Calculations on WSeS (space group No. 58) with HSE06 hybrid DFT yield a calculated energy band gap of 1.4 eV. As measured, WSeS (P3m1) has an optical gap of 1.9 eV (film, 1 layer, 0 K, photoluminescence).
Calculations on Th<sub>2</sub>SiTe<sub>2</sub> (space group No. 166) with HSE06 hybrid DFT (remark: without spin-orbit coupling) yield a calculated energy band gap of 0.1 eV.
With HSE06 hybrid DFT, we obtain for Sr<sub>3</sub>Sc<sub>2</sub>O<sub>5</sub>F<sub>2</sub> (space group No. 139) a calculated energy band gap of 5.3 eV.
Calculations on Ag<sub>3</sub>SBr (space group No. 63) with DD-r2SCANH with spin-orbit coupling yield a calculated energy band gap of 1.8 eV. As measured, Ag3SBr (cubic anti-perovskite, Pm-3m) has a band gap of 0.97 eV (film, photothermal deflection spectroscopy).
With HSE06 hybrid DFT, we obtain for Zn<sub>4</sub>Be<sub>12</sub>Se<sub>15</sub> (space group No. 217) a calculated energy band gap of 3.2 eV.
Calculations on Ba<sub>8</sub>Pd<sub>8</sub>O<sub>23</sub> (space group No. 2) with r2SCAN meta-GGA yield a calculated energy band gap of 0.9 eV.
Calculations on CsK<sub>4</sub>NaIn<sub>2</sub>NHS<sub>5</sub> (space group No. 1) with r2SCAN+rVV10 yield a calculated energy band gap of 2.4 eV.
With HSEsol, we obtain for rhombohedral KNbO<sub>3</sub> (space group No. 160) a calculated energy band gap of 3.6 eV.
Calculations on BaCoS<sub>2</sub> (space group No. 11) with r2SCAN meta-GGA yield a calculated energy band gap of 0.6 eV.
With HSE06 hybrid DFT, we obtain for BiMg<sub>3</sub>Al<sub>5</sub>Te<sub>9</sub> (space group No. 1) a calculated energy band gap of 2.0 eV.
With HSE06 hybrid DFT, we obtain for Ba<sub>8</sub>Ta<sub>16</sub>O<sub>24</sub>(PTeO<sub>3</sub>)(PO<sub>4</sub>)<sub>15</sub> (space group No. 146) a calculated energy band gap of 3.0 eV.
With HSE06 hybrid DFT, we obtain for SnIrCl5 (space group P21) a calculated energy band gap of 3.3 eV.
With DD-r2SCANH, we obtain for Mg<sub>2</sub>SiO<sub>4</sub> (space group No. 36) a calculated energy band gap of 8.8 eV. Experiment gives Mg2SiO4 (forsterite, Pnma) a band gap of 8.8 eV (298 K, approximate value).
With HSE06 hybrid DFT, we obtain for GaAl5O9 (space group P-3) a calculated energy band gap of 7.2 eV.
Calculations on CoNi<sub>2</sub>Bi<sub>2</sub>S<sub>2</sub> (space group No. 24) with HSE06 hybrid DFT yield a calculated energy band gap of 0.0 eV.
Calculations on KFe<sub>6</sub>Co<sub>6</sub>Ge<sub>6</sub> (space group No. 174) with r2SCAN meta-GGA yield a calculated energy band gap of 0.0 eV.
With r2SCAN+rVV10, we obtain for Zn5Te4Se (space group P3m1) a calculated energy band gap of 1.0 eV.
Calculations on Ca<sub>15</sub>Ge<sub>8</sub>SiO<sub>32</sub> (space group No. 1) with G0W0 with spin-orbit coupling yield a calculated energy band gap of 4.9 eV.
Calculations on Sc<sub>4</sub>Nb<sub>4</sub>F<sub>27</sub> (space group No. 2) with HSE06 hybrid DFT yield a calculated energy band gap of 0.7 eV.
Calculations on tetragonal BiOI with an optimally tuned hybrid with spin-orbit coupling yield a calculated energy band gap of 2.3 eV. As measured, it has a band gap of 1.78 eV (p-type).
Calculations on RbBaCaH3S (space group P4/nmm) with HSE06 hybrid DFT yield a calculated energy band gap of 3.8 eV.
Calculations on P<sub>4</sub>S<sub>10</sub> (space group No. 2) with HSE06 hybrid DFT yield a calculated energy band gap of 3.4 eV.
Calculations on BaFe<sub>3</sub>Ga<sub>3</sub> (space group No. 11) with DFT (PBEsol) yield a calculated energy band gap of 0.0 eV.
Calculations on TiGeF<sub>6</sub> (space group No. 2) with HSE06 hybrid DFT yield a calculated energy band gap of 4.8 eV.
Calculations on CuCrO<sub>4</sub> (space group No. 74) with r2SCAN+U yield a calculated energy band gap of 1.9 eV.
Calculations on Gd4InAl3Ta2O16 (space group P21) with r2SCAN+rVV10 yield a calculated energy band gap of 1.9 eV.
With r2SCAN+rVV10, we obtain for CsW2ReTe3 (space group P21/m) a calculated energy band gap of 0.0 eV.
Calculations on KCa<sub>2</sub>Ta<sub>3</sub>O<sub>10</sub> (space group No. 14) with HSE06 hybrid DFT yield a calculated energy band gap of 4.3 eV.
With HSE06 hybrid DFT, we obtain for YMgAlSiO<sub>6</sub> (space group No. 73) a calculated energy band gap of 6.3 eV.
Calculations on Y<sub>6</sub>MoO<sub>12</sub> (space group No. 148) with HSE06 hybrid DFT yield a calculated energy band gap of 3.6 eV.
Calculations on Tm<sub>3</sub>Rh<sub>4</sub>Ge<sub>13</sub> (space group No. 223) with r2SCAN meta-GGA (remark: 4f levels left out) yield a calculated energy band gap of 0.0 eV.
Calculations on Mo<sub>3</sub>B<sub>2</sub>S<sub>9</sub> (space group No. 189) with HSE06 hybrid DFT yield a calculated energy band gap of 1.7 eV.